DFT results

Calculations on Ba3RuP3 (No. 64) with DFT-r2SCAN yield a V/N of 29.8 Å^3/atom.

Experimentally, Ti3SiC2 (P63/mmc) has a volume of 11.89 Å³/atom (diffraction). Calculations on titanium silicon carbide MAX phase with DFT-r2SCAN yield a V/N of 12.0 Å^3/atom.

With DFT-r2SCAN, we obtain for LiMgMn2Ge2 (No. 99) a V/N of 17.1 Å^3/atom.

With DFT-r2SCAN, we obtain for Ba3SrO3 (No. 11) a V/N of 25.6 Å^3/atom.

With r2SCAN+U, we obtain for LiCuNi3O8 (No. 166) a V/N of 10.2 Å^3/atom.

Calculations on Ho2CrO2S4 (No. 11) with r2SCAN+rVV10 yield a V/N of 18.6 Å^3/atom.

With DFT-r2SCAN, we obtain for Mn2Ir (No. 139) a V/N of 14.1 Å^3/atom.

With DFT-r2SCAN, we obtain for CaAuGaO4 (No. 15) a V/N of 13.2 Å^3/atom.

With DFT-r2SCAN, we obtain for BaMoO3 (P63/mmc) a V/N of 13.9 Å^3/atom.

Calculations on La3RuPb (No. 194) with DFT-r2SCAN yield a V/N of 30.2 Å^3/atom.

With DFT-r2SCAN, we obtain for Sc3NbN4 (No. 166) a V/N of 11.0 Å^3/atom.

With DFT-r2SCAN, we obtain for TmScCr4Si4 (P4/mmm) a V/N of 16.1 Å^3/atom.

Calculations on Sc2IrO6 (No. 150) with DFT-r2SCAN yield a V/N of 11.7 Å^3/atom.

Experimentally, CuSiO3 (R-3) has a volume of 15.50 Å³/atom (diffraction). Calculations on copper metasilicate (CuSiO3) (No. 11) with r2SCAN+U yield a V/N of 11.4 Å^3/atom.

With DFT-PBEsol, we obtain for BaAs2O6 (No. 213) a V/N of 13.1 Å^3/atom.

Calculations on Cu3SiO5 (No. 31) with DFT-r2SCAN yield a V/N of 10.8 Å^3/atom.

Experimentally, BaS2 (C2/c) has a volume of 29.04 Å³/atom (diffraction). Calculations on barium disulfide (BaS2) (No. 33) with HSEsol yield a V/N of 29.0 Å^3/atom.

Calculations on ordered In0.5Ga0.5Sb2 (No. 12) with r2SCAN+rVV10 yield a V/N of 31.0 Å^3/atom.

With r2SCAN+rVV10, we obtain for Si3S7 (No. 1) a V/N of 23.6 Å^3/atom.

Calculations on Mn3Ni (P4/nmm) with DFT-r2SCAN yield a V/N of 13.5 Å^3/atom.

Calculations on ZrV2O5 (P21/c) with r2SCAN+U yield a V/N of 10.8 Å^3/atom.

With r2SCAN+rVV10, we obtain for Hf16O31(O2) (No. 1) (spin-unpolarized) a V/N of 11.4 Å^3/atom.

Calculations on CaAgTe2 (No. 1) with DFT-r2SCAN yield a V/N of 29.6 Å^3/atom.

Calculations on iron(II) molybdate (FeMoO4) (No. 13) with r2SCAN+U yield a V/N of 11.1 Å^3/atom.

Calculations on ZrFe2Co2Al8 (No. 129) with DFT-r2SCAN yield a V/N of 13.9 Å^3/atom.

Experimentally, ThSi (Pnma) has a volume of 24.08 Å³/atom (diffraction). Calculations on thorium monosilicide (ThSi) (No. 62) with DFT-r2SCAN yield a V/N of 24.4 Å^3/atom.

Experiment gives Mn2O3 (Ia-3) a volume of 10.45 Å³/atom (diffraction). Calculations on Mn2O3 (Fdd2) with r2SCAN+U yield a V/N of 10.1 Å^3/atom.

Calculations on EuTa2S6 (P-1) with DFT-r2SCAN yield a V/N of 23.1 Å^3/atom.

Calculations on Ru2WO7 (P21/c) with r2SCAN+rVV10 yield a V/N of 11.1 Å^3/atom.

Calculations on MnCo2Ir (No. 129) with DFT-r2SCAN yield a V/N of 12.6 Å^3/atom.

With r2SCAN+U, we obtain for Ti4O5 (No. 87) a V/N of 10.6 Å^3/atom.

Calculations on Mn4NiRhAlGe (No. 25) with DFT-r2SCAN yield a V/N of 13.4 Å^3/atom.